Calculated properties

Task: estimate the MACE-MPA-0 (machine-learned potential) result for ZnPtAs2 (space group R3m).
Answer: volume 23.2 Å^3/atom

Task: estimate the DFT-PBEsol result for ScPb2PTe6 (space group Fm-3m).
Answer: volume 30.8 Å^3/atom

Task: estimate the SevenNet-0 (machine-learned potential) result for NaLaRu2O6 (space group I-42m) (+1.6% biaxial strain in the (001) plane).
Answer: volume 12.2 Å^3/atom

Q: What does DFT-PBEsol give for ordered Hf0.75Ti0.25C (space group Pmmm) (+1% biaxial strain in the (001) plane)?
A: The volume is 11.9 Å^3/atom.

Task: estimate the MACE-MPA-0 (machine-learned potential) result for PdNi3 (space group Cmmm) (-3.6% biaxial strain in the (100) plane).
Answer: volume 11.7 Å^3/atom

Q: What does PBE+D3(BJ) give for GaNbS2Se2 (space group P3m1)?
A: The volume is 19.5 Å^3/atom.

Q: What does DFT-PBEsol give for L12 Pd3Fe (space group Pm-3m)?
A: The volume is 14.1 Å^3/atom.

Q: What does MACE-MPA-0 (machine-learned potential) give for HfTa2O6 (space group P-3m1) (remark: doubtful: it relaxed to a cell whose proportions differ from the given one's by over 8%)?
A: The volume is 10.6 Å^3/atom.

Task: estimate the BLYP result for hcp gold (space group P6_3/mmc).
Answer: volume 19.6 Å^3/atom
Experimentally, it has a volume of 17.77 Å³/atom (diffraction).

Task: estimate the DFT-PBE result for LiY2Zn8In (space group Pmmm).
Answer: volume 18.6 Å^3/atom

Q: What does DFT-PBEsol give for PbCdSe2 (space group R-3m)?
A: The volume is 25.3 Å^3/atom.

Task: estimate the MACE-MPA-0 (machine-learned potential) result for GaAlAsSb (space group Pmm2) (+2% uniaxial strain along [100]).
Answer: volume 26.8 Å^3/atom

Q: What does DFT-PBEsol give for rhombohedral double perovskite Ba2BiTaO6?
A: The volume is 15.7 Å^3/atom.

Q: What does PET-OMAD-S+D3(BJ) (machine-learned potential) give for In3GaSe4 (space group P3m1) (-1% biaxial strain in the (0001) plane)?
A: The volume is 25.9 Å^3/atom.

Q: What does DFT-PBEsol give for Mg2TiSiO6 (space group R3) (-2.4% uniaxial strain along [0001])?
A: The volume is 9.3 Å^3/atom.

Q: What does PET-OMAD-S (machine-learned potential) give for Ta3WC4 (space group C2/m) (+3% biaxial strain in the (001) plane)?
A: The volume is 11.1 Å^3/atom.